Computed values

NbZr2C in Cmcm, under biaxial strain of +3% in the (010) plane
functional: mBEEF
DOS within ~0.2 eV of EF: 0.907 states/eV per atom

Pb2WO5 in C2/c
functional: MACE-MPA-0 (machine-learned potential)
compression modulus: 75 GPa

In5SnBiSb2Te in P1
functional: MACE-MPA-0+D3(BJ) (machine-learned potential)
atomic volume: 35.7 A^3/atom

MgCd2ZnSe4 in Pm
functional: optB88-vdW
theoretical smallest direct gap: 0.902 eV

Sc2YN3 in Immm
functional: HSE
theoretical smallest direct gap: 1.537 eV

ordered GaP0.5Sb0.5 in R3m, -1.2% strain applied along the [0001] axis
functional: BEEF-vdW
DOS within ~0.2 eV of EF: 0.051 states/eV per atom
strain energy Es: 1.350 meV per atom
uniaxial normal stress (compression negative): -1.324 GPa

Cu2InAlS4 in I-42m
functional: r2SCAN+D3(BJ)-ATM
directional harmonic mean hole mass ⟨1/mh*⟩⁻¹: 0.532 m0

Rb2MnCl4Br2 in I4/mmm
functional: PBEsol+U
net magnetic moment μ: 0.33 μB/atom

YAl2Ge2 in P-3m1
functional: rev-vdW-DF2
lowest optical phonon frequency at Γ (imaginary shown as negative): 105.0 cm⁻¹

Co2NiAl in P4/mmm, uniaxial strain ∥ [110]: -3%, transverse dimensions constant
functional: r²SCAN
remark: without LO-TO splitting
highest Γ-point phonon frequency: 397 cm⁻¹

MgCdHg2Se4 in I-42m, +1.6% strain applied along the [100] axis
functional: r²SCAN
theoretical Eg: 0.62 eV

Pb4CdTe5 in R-3m
functional: r²SCAN
directional harmonic mean hole mass ⟨1/mh*⟩⁻¹: 0.211 m0

LaAl2C2 in P-3m1
functional: vdW-DF-cx
formation enthalpy: -0.35 eV/atom

TaNb3B3C in Cm
functional: GGA-PBEsol
formation enthalpy: -0.64 eV/atom

hexagonal diamond Si, applied [1-100]–[0001] shear of +1.5%
functional: GGA-PBEsol
remark: without LO-TO splitting
highest Γ-point phonon frequency: 505 cm⁻¹
experiment: unstrained Si (4-layer polytype, P63/mmc): highest zone-centre phonon 516 cm⁻¹ (powder, Raman at room temperature)

WMoRu in P4/nmm
functional: SevenNet-l3i5 (machine-learned potential)
lowest optical phonon frequency at Γ (imaginary shown as negative): 85.32 cm⁻¹

SrSe4 in C2/c
functional: r²SCAN
directional harmonic mean hole mass ⟨1/mh*⟩⁻¹: 0.891 m0

Ga3Al2N2As3 in R3m, constrained to the Ga3Al2N2P3 lattice
functional: GGA-PBEsol
DOS within ~0.2 eV of EF: 0.099 states/eV per atom

BiSbTe3 in P2/m
functional: MACE-MPA-0+D3(BJ) (machine-learned potential)
formation enthalpy: -0.20 eV/atom

PdAl in P213, -1% biaxial strain in the (001) plane
functional: r²SCAN
lowest optical phonon frequency at Γ (imaginary shown as negative): 129.5 cm⁻¹

ordered MgSe0.5Te0.5 in P4/mmm
functional: LDA
remark: without LO-TO splitting
highest Γ-point phonon frequency: 257 cm⁻¹

MgNiAgIn in F-43m
functional: GGA-PBEsol
elastic tensor component C44: 62.06 GPa
directionally averaged bare plasma frequency: 7.045 eV
mean ρ0 × λ over crystal directions: 8.975 10⁻¹⁶ Ω m²
Hill-averaged Poisson ratio: 0.355

ZrIrP in F-43m
functional: RPA@r2SCAN
formation enthalpy: -0.94 eV/atom

Li2PtO3 in C2/m, at 10 GPa
functional: HSE
theoretical smallest direct gap: 3.951 eV
experiment: Li2PtO3 (C2/m) at ambient pressure: band gap 2.3 eV (UV-visible reflectance)